DFT results

At the DFT-PBEsol level, Co2Cu2Ni [P-1] (P-1 order with 61% unlike pairs) shows a crystallographic density D$_{x}$ of 9.373 g/cc, an avg. NN distance r$_{NN}$ of 2.424 Å, a unit-cell parameter a of 4.277 Å, a b-axis lattice constant of 4.329 Å and a lattice constant c of 6.518 Å.
At the rMS-RPBEl level, hexagonal Sc$_{3}$SnP$_{2}$ [P6$_{3}$/mmc, #194] shows an E$_{form}$ of -1.26 eV/atom.
At the PBEsol+DMFT level, Ti5Cu6Al [Immm] shows a largest lasting magnetic moment of any d shell in the paramagnetic regime of 0.727 μB, a maximum instantaneous local moment of a d shell of 1.761 μB and a quasiparticle mass enhancement of 1.505.
At the DFT-r2SCAN level, monoclinic Sc$_{2}$Cu$_{6}$Ge [C2/m, #12] shows a unit-cell parameter a of 8.536 Å, a b-axis lattice constant of 5.254 Å, a lattice constant c of 5.834 Å, a crystallographic density D$_{x}$ of 6.994 g/cc, an avg. NN distance r$_{NN}$ of 2.446 Å and an angle β between the conventional lattice vectors a and c of 99.21 deg.
At the DFT (LDA) level, tetragonal FePt$_{2}$Ni [P4/mmm, #123] (remark: doubtful: it includes the strain energy of another functional's geometry) shows an E$_{form}$ of -0.12 eV/atom.
According to BEEF-vdW, rhombohedral Mo$_{3}$TaC$_{2}$N$_{2}$ [R$\bar{3}$m, #166] has an electronic density of states near the Fermi level (within about 0.2 eV) of 0.561 states/eV per atom.
At the DFT-HSE06 level, rhombohedral MgHg$_{2}$Be$_{2}$Te$_{5}$ [R3m, #160] (P = 1 GPa) shows a computed minimum direct band gap of 1.416 eV.
According to DFT (LDA), hexagonal Ru$_{2}$Ge [P$\bar{6}$2m, #189] has an electronic density of states near the Fermi level (within about 0.2 eV) of 0.870 states/eV per atom.
At the DFT (LDA) level, Y3AsS3 [Cm] (on the lattice of In3AsS3) (remark: doubtful) shows a CBM effective mass of 2.10 mₑ.
According to rVV10, orthorhombic C$_{5}$H$_{3}$At$_{2}$N [Fmm2, #42] has a bulk modulus of 15 GPa.
According to DFT-PBEsol, orthorhombic ScAl$_{4}$N$_{5}$ [Immm, #71] ((001)-plane biaxial strain: -3.6%, cell clamped out of plane) has a computed minimum direct band gap of 1.552 eV. When Sc0.20Al0.80N (wurtzite, P63mc) is measured, the band gap is 5.4 eV (film, optical absorption).
At the DFT-PBEsol level, Cu2ZnSiSe4 [Pmn21] (at 2 GPa) shows a computed band gap E$_{g}$ of 0.59 eV. In experiments on Cu2ZnSiSe4 (wurtz-stannite, Pmn21) at ambient pressure, the band gap is 2.2 eV (300 K, indirect).
At the DFT-HSE06 level, hexagonal NbMnAl [P6$_{3}$/mmc, #194] (at the lattice parameters of NbMnGa) shows a computed band gap E$_{g}$ of 0.00 eV.
At the r2SCAN+D3(BJ) level, rhombohedral ZrSe$_{2}$ (zirconium diselenide) [R$\bar{3}$m, #166] shows an elastic stiffness constant C$_{33}$ of 34.70 GPa, an elastic stiffness constant C$_{44}$ of 3.96 GPa and a Poisson's ratio from the Hill-averaged bulk and shear moduli of 0.282.
At the DFT-r2SCAN level, trigonal MnNiSb$_{2}$ [P$\bar{3}$m1, #164] (remark: not the ground state) shows an electronic density of states near the Fermi level (within about 0.2 eV) of 0.602 states/eV per atom, a ⟨v$_{F}$⟩ of 4.933 10⁵ m/s, a degree of spin polarisation around E$_{F}$ of -35.59 %, a Hill-averaged shear modulus G$_{H}$ of 38.81 GPa, a Young's modulus E in the Hill approximation of 100.2 GPa and an elastic stiffness constant C$_{11}$ of 125.3 GPa.
According to PBEsol+DMFT, Ti2N2S [Cmc21] (-2% uniaxial strain along [001]) has a largest lasting magnetic moment of any d shell in the paramagnetic regime of 0.000 μB and a maximum instantaneous local moment of a d shell of 1.340 μB.